| Compound | Symmetry | System | experiment | Theory | Remark | Result |
|---|---|---|---|---|---|---|
| tetragonal barium titanium oxide | P4mm, #99 | - | smallest direct gap 3.05 eV (tetragonal, single crystal, 298 K, from k^2 extrapolation, optical absorption edge) | DFT-PBEsol | - | computed minimum direct band gap 2.230 eV |
| orthorhombic BaCuF₄ | Cmc2₁, #36 | under biaxial strain of +3% in the (001) plane, other dimensions fixed | - | DFT-PBE | - | largest on-site spin moment 0.722 μ_B; average in-plane stress (σ_xx + σ_yy)/2 (tensile > 0) 3.127 GPa |
| trigonal La₂YLuO₆ | P3m1, #156 | -2.25% equibiaxial strain in (0001) | - | DFT-PBEsol | - | computed minimum direct band gap 4.281 eV |
| WNbSSe₃ | - | free-standing 2D crystal | - | RPBE+SOC | doubtful | work function 5.24 eV |
| cubic RhCuAl₂ | Fm3̄m, #225 | - | - | MACE-MPA-0 (machine-learned potential) | without LO-TO splitting | highest-frequency Γ mode without LO–TO splitting 306 1/cm |
| monoclinic zinc tin trioxide | C2/m, #12 | - | ZnSnO3 (R-3): band gap 3.7 eV (powder, optical absorption) | PBE0@PBE | - | computed electronic band gap 3.07 eV |
| rhombohedral CuGaF₄ | R3̄m, #166 | - | - | vdW-DF-cx | - | mean atomic volume 11.2 Å^3/atom |
| rhombohedral SnSi₄C₃Ge₂ | R3m, #160 | at p = 4.5 GPa | - | PET-OMat-S (machine-learned potential) | - | mean atomic volume 15.0 Å^3/atom |
| α-elemental iron | - | - | volume 11.70 Å³/atom (8 K, diffraction) | MEAM (force field) | - | mean atomic volume 11.7 Å^3/atom |
| In3GaP4 | P-43m | - | - | DFT-PBEsol | - | mean atomic volume 24.0 Å^3/atom |
| rhombohedral Bi₂Te₂Se | R3m, #160 | uniaxial strain ε = -0.8% along [11̄00] | - | GFN1-xTB (tight binding) | - | E_strain 0.185 meV/atom; uniaxial stress (tension positive) -0.229 GPa |
| monoclinic HfGe₂SiO₈ | C2/m, #12 | lattice parameters set to HfTi₂SiO₈ values | - | DFT (r2SCAN) | - | computed minimum direct band gap 2.576 eV |
| monoclinic Ta₂NbCN₂ | Pm, #6 | - | - | MACE-MPA-0 (machine-learned potential) | - | compression modulus 271 GPa |
| SnZn2Se2Te | P-3m1 | - | - | SevenNet-l3i5 (machine-learned potential) | - | E_form -0.32 eV/atom |
| zinc blende SiGe | - | at p = 1 GPa | Si0.5Ge0.5 (diamond-type random alloy, Fd-3m): highest zone-centre phonon 490 cm⁻¹ (film, 300 K, Raman scattering) | GFN1-xTB (tight binding) | without LO-TO splitting | highest-frequency Γ mode without LO–TO splitting 340 1/cm |
| zinc blende cadmium(II) sulfide | F4̄3m, #216 | - | volume 24.81 Å³/atom (diffraction) | DFT-PBEsol | - | mean atomic volume 24.9 Å^3/atom |
| rhombohedral In₃Ga₃WO₁₂ | R3, #146 | - | - | PET-MAD-S 1.6+D3(BJ) (machine-learned potential) | - | mean atomic volume 11.2 Å^3/atom |
| CuFeP | P-62m | - | - | SevenNet-l3i5 (machine-learned potential) | - | E_form -0.10 eV/atom |
| cubic KMnH₃ | Pm3̄m, #221 | FM spin arrangement | - | WC | - | net magnetization 0.85 μ_B/atom |
| monoclinic In₂GaAlN₄ | Cm, #8 | - | - | DFT-PBEsol | - | crystal density 6.102 g/cm3; mean NN distance 1.975 Å; unit cell dimension a 11.01 Å; lattice parameter b 3.311 Å; cell length c 5.798 Å; conventional-cell β 99.94 degrees |
| Zr2CN | R-3m | - | - | DFT-PBEsol | - | crystal density 7.036 g/cm3; mean NN distance 2.306 Å; unit cell dimension a 3.265 Å; cell length c 15.99 Å; average nearest-neighbor distance at the 6-coordinate Zr site 2.308 Å |
| CuAu-type InGaP₂ | - | - | InGaP2 (alloy, F-43m): electron mass 0.092 m_e (film, optically detected cyclotron resonance) | DFT-PBEsol | - | effective mass of electrons 0.08 m_0 |
| NbRu | P4/mmm | - | - | rSCAN | - | N(E) within ~0.2 eV of E_F 1.117 states/eV per atom; average Fermi velocity 4.808 10⁵ m/s |
| delta′-NbN | P63/mmc | - | NbN (hexagonal epsilon, P63/mmc): bulk modulus 373 GPa (ceramic, 300 K, ultrasonic measurements) | DFT (LDA) | - | compression modulus 344 GPa |
| orthorhombic Nb₃Mo₃Al₂ | Pmm2, #25 | uniaxial strain ε = -0.8% along [100] | - | DFT-PBEsol | - | N(E) within ~0.2 eV of E_F 0.893 states/eV per atom; E_strain 1.081 meV/atom; uniaxial stress (tension positive) -2.501 GPa |
| trigonal InGa₇Se₇S | P3m1, #156 | uniaxial strain ε = +1% along [112̄0] | - | PBE+D3(BJ) | - | computed minimum direct band gap 0.696 eV |
| monoclinic In₂Ga₃AlP₆ | Cm, #8 | - | - | GFN1-xTB (tight binding) | without LO-TO splitting | highest-frequency Γ mode without LO–TO splitting 402 1/cm |
| rhombohedral Zn₂HfSnO₆ | R3, #146 | at p = 16 GPa | - | r2SCAN+rVV10 | - | effective mass of electrons 0.34 m_0 |
| M'-dysprosium orthotantalate | - | - | - | PBE0 | - | computed electronic band gap 6.33 eV |
| Ca2PH | P3m1 | - | - | DFT-PBEsol | - | crystal density 1.948 g/cm3; mean NN distance 2.512 Å; unit cell dimension a 4.169 Å; cell length c 6.350 Å; mean first-shell distance at the Ca site 2.704 Å |
| Ga2TeS | Fmmm | - | - | DFT (r2SCAN) | - | mean atomic volume 25.5 Å^3/atom |
| monoclinic InSc₂BN₄ | Cm, #8 | - | - | r2SCANh | - | computed minimum direct band gap 1.840 eV |